First-principles data

We ran MS-B86bl on SrCaAg₄S₄ (No. 12) (on the lattice of BaCaAg4S4) and found that its calculated Eg is 1.03 eV.
We ran HSE06 on GaMoO₄F (No. 129) and found that its calculated Eg is 4.63 eV.
When Cd₃Sn₃Se₂Te₄ (No. 12) (on the lattice of Pb3Sn3Se2Te4) is calculated with HISS (remark: doubtful), the calculated Eg is 0.38 eV.
When Pt₂B (No. 194) (+2.25% biaxial strain in the (0001) plane, other dimensions held) is calculated with HISS+SOC, the calculated Eg is 0.00 eV.
When Ta₂PtAl₃ (No. 166) is calculated with rVV10, the calculated Eg is 0.00 eV.
We ran DD-RSH-CAM on Al₆Si₅ (No. 167) and found that its calculated Eg is 0.76 eV.
When WHf₃S₈ (No. 187) is calculated with rVV10, the calculated Eg is 0.00 eV.
When ZrNi2Sb (P63/mmc) is calculated with HSE06, the calculated Eg is 0.00 eV.
Experiment gives unstrained KZn2BO3Cl2 (R32) an optical gap of 6.42 eV (UV absorption edge). We ran PBE0 on KZn₂BO₃Cl₂ (No. 155) (-0.75% biaxial strain in the (0001) plane) and found that its calculated Eg is 6.25 eV.
When Cu₄Mg₂SiGeS₈ (No. 6) is calculated with r2SCAN+rVV10, the calculated Eg is 1.53 eV.
When Sn₃Ge₂C (No. 119) is calculated with HSE12s, the calculated Eg is 0.00 eV.
We ran HSE06 on Ti3W5 (C2) and found that its calculated Eg is 0.00 eV.